Simulation summary

ordered Mg0.5Zn0.5S0.5Se0.5 (space group P3m1, trigonal), -1.5% biaxial strain in (0001), no Poisson relaxation
functional: DFT (LDA)
calculated bandgap energy: 1.70 eV

C1 N2 Ti2 V1 (space group I4mm, tetragonal), in the unit cell of Ti2HfCN2
functional: DFT (PBE)
calculated bandgap energy: 0.00 eV

NiCuAl2 intermetallic (space group P4/mmm, tetragonal)
functional: DFT (PBEsol)
room-temperature resistivity: 6.0 μΩ cm

NiAgCu2 (space group I4/mmm)
functional: DFT (r2SCAN)
average band velocity magnitude at EF: 6.117 10⁵ m/s
polycrystalline shear modulus in the Voigt-Reuss-Hill approximation: 48.16 GPa
aggregate Young's modulus Y (VRH): 131.1 GPa
elastic modulus C11: 191.4 GPa
elastic modulus C12: 135.0 GPa
elastic modulus C13: 143.9 GPa

cesium hexaiodostannate (Cs2SnI6) (space group Fm-3m, cubic)
functional: DFT (PBEsol)
volume: 42.9 Å^3/atom
observed: volume = 43.67 Å³/atom (293 K, diffraction)

Ti (space group P6/mmm)
functional: revTPSS
near-Fermi-level density of states (DOS, window half-width ≈ 0.2 eV): 0.888 states/eV per atom
average band velocity magnitude at EF: 2.241 10⁵ m/s
total energy relative to the hexagonal close-packed (A3) phase: -10.85 meV/atom

L12 TiPd3, ε_[001] = -0.8%, uniaxial
functional: DFT (PBEsol)
remark: doubtful
near-Fermi-level density of states (DOS, window half-width ≈ 0.2 eV): 0.321 states/eV per atom

CsK3I4 (space group Pm-3m)
functional: r2SCAN+D3(BJ)
remark: doubtful: it includes the strain energy of another functional's geometry
mixing energy relative to KI and CsI in the Fm-3m structure: 32.06 meV/atom

ordered Sc0.5In0.5N (space group P-4m2, tetragonal)
functional: PET-OMAD-S (machine-learned potential)
frequency of the lowest Γ-point optical mode (negative values denote imaginary frequencies): 154.8 cm^-1

ordered Cs0.25Rb0.75F (space group Pm-3m, cubic)
functional: DFT (PBEsol)
bulk modulus B0: 28 GPa

Al (space group Fm-3m)
functional: DFT (PBEsol)
near-Fermi-level density of states (DOS, window half-width ≈ 0.2 eV): 0.384 states/eV per atom
average band velocity magnitude at EF: 14.90 10⁵ m/s
free-carrier plasma energy averaged over all directions: 12.34 eV
direction-averaged ρλ: 5.166 10⁻¹⁶ Ω m²
observed: plasma energy = 15.1 eV (Drude plasma energy), product of resistivity and mean free path = 7.6 10⁻¹⁶ Ω m² (single crystal, by Fuchs' model, residual resistivity against thickness)

tantalum (Ta) (space group Im-3m, cubic), +1% biaxial strain parallel to (001)
functional: DFT (r2SCAN)
room-temperature resistivity: 15.2 μΩ cm
observed: unstrained Ta (Im-3m): resistivity = 13.5 μΩ cm (298 K)

ZnS (space group F-43m), on the lattice of ZnSe
functional: hybrid DFT (HSE06)
calculated minimum vertical band gap: 2.746 eV
observed: unstrained ZnS (sphalerite, F-43m): band gap = 3.6 eV

zinc-blende gallium antimonide
functional: DFT (PBEsol)
polycrystalline shear modulus in the Voigt-Reuss-Hill approximation: 30.26 GPa
aggregate Young's modulus Y (VRH): 75.83 GPa
elastic modulus C11: 79.79 GPa
elastic modulus C12: 36.85 GPa
elastic modulus C44: 38.09 GPa
Voigt-Reuss-Hill Poisson ratio ν_VRH: 0.253
observed: shear modulus = 34.2 GPa (isotropic average of measured elastic constants), Young's modulus = 76 GPa (cubic, 298 K), C11 = 88.34 GPa (single crystal, 300 K), C12 = 40.23 GPa (cubic), C44 = 43.2 GPa (ZnS type, single crystal, adiabatic), Poisson's ratio = 0.3 (sphalerite)

Hf2TiC3 (hafnium titanium carbide) (space group P-3m1, trigonal)
functional: SevenNet-0 (machine-learned potential)
polycrystalline shear modulus in the Voigt-Reuss-Hill approximation: 143.6 GPa
aggregate Young's modulus Y (VRH): 360.9 GPa
elastic modulus C11: 440.9 GPa
elastic modulus C12: 145.3 GPa
elastic modulus C13: 167.9 GPa
elastic modulus C33: 383.1 GPa

c-boron phosphide, ε_[001] = +0.8%, uniaxial
functional: GFN1-xTB (tight binding)
volume: 12.0 Å^3/atom
observed: unstrained BP (F-43m): volume = 11.77 Å³/atom (diffraction)

zinc-blende aluminum arsenide, ε_[111] = +0.75%, uniaxial
functional: DFT (PBEsol)
calculated minimum vertical band gap: 1.807 eV
observed: unstrained AlAs (F-43m): smallest direct gap = 3.1 eV (0 K, at zone centre)

NaInF2 (sodium indium fluoride) (space group R-3m, rhombohedral)
functional: HSE06+D3(BJ)
calculated bandgap energy: 0.00 eV

rock-salt strontium oxide (space group Fm-3m, cubic), -3% biaxial strain in (001), no Poisson relaxation
functional: rigid-ion Morse (force field)
strain energy: 21.86 meV/atom
mean biaxial stress (tension positive): -7.546 GPa

B6P (space group R-3m), +2.4% biaxial strain in the (0001) plane
functional: HSE06@PBE
calculated minimum vertical band gap: 3.376 eV

Mo3Ni intermetallic (space group Pm-3m, cubic)
functional: DFT (PBEsol)
Debye temperature from elastic constants: 404.0 K

vacancy-ordered double perovskite rubidium hexabromostannate
functional: vdW-DF
volume: 35.7 Å^3/atom

rock-salt ZrC (space group Fm-3m)
functional: DFT (r2SCAN)
volume: 13.1 Å^3/atom
observed: volume = 12.98 Å³/atom (298 K, diffraction)

InGaAlP3 (indium gallium aluminum phosphide) (space group P3m1, trigonal), uniaxial [0001] strain of +2.4%, laterally clamped
functional: HSE06@PBE
calculated bandgap energy: 1.82 eV

lead(II) chloride (PbCl2) (space group Fm-3m, cubic), in the unit cell of BaCl2
functional: DFT (PBEsol)
mean nearest-neighbour (NN) spacing: 3.137 Å
average distance from the Pb site to its 8 nearest neighbors: 3.137 Å

B3 zinc oxide
functional: PET-OMAD-S (machine-learned potential)
isotropic aggregate VP: 5.823 km/s
transverse wave speed cT in a polycrystalline solid: 2.592 km/s
Debye temperature from elastic constants: 382.6 K
observed: ZnO (P63mc): longitudinal speed of sound = 6.33 km/s; ZnO (wurtzite, P63mc): transverse speed of sound = 2945 m/s, or 2.945 km/s, Debye temperature = 400 K (300 K)

antifluorite lithium telluride, ε_[111] = +2.4%, uniaxial
functional: LDA (VWN)
me*: 0.35 m_e

cubic Laves phase HfMo2
functional: PW91
near-Fermi-level density of states (DOS, window half-width ≈ 0.2 eV): 0.541 states/eV per atom

CrB-type nickel monoboride
functional: DFT (LDA)
near-Fermi-level density of states (DOS, window half-width ≈ 0.2 eV): 0.274 states/eV per atom
average band velocity magnitude at EF: 4.892 10⁵ m/s

GaB2N2P (space group P3m1), on the lattice of AlB2N2P
functional: HSE03
calculated minimum vertical band gap: 2.086 eV

hexagonal close-packed lanthanum
functional: DFT (PBEsol)
near-Fermi-level density of states (DOS, window half-width ≈ 0.2 eV): 1.775 states/eV per atom
free-carrier plasma energy averaged over all directions: 5.305 eV
ħω_p,ab: 5.138 eV
Drude plasma energy ħω_p along the c axis: 5.624 eV
direction-averaged ρλ: 8.302 10⁻¹⁶ Ω m²
in-plane ρλ product: 8.842 10⁻¹⁶ Ω m²

lithium fluoride (LiF) (space group Fm-3m, cubic)
functional: DFT (PBEsol)
remark: doubtful
directionally averaged lattice thermal conductivity κL at 300 K: 13.19 W/m·K
isotropic average of the lattice thermal conductivity tensor at 300 K in the absence of isotopic disorder: 13.27 W/m·K
observed: thermal conductivity = 11.3 W/(m K) (300 K)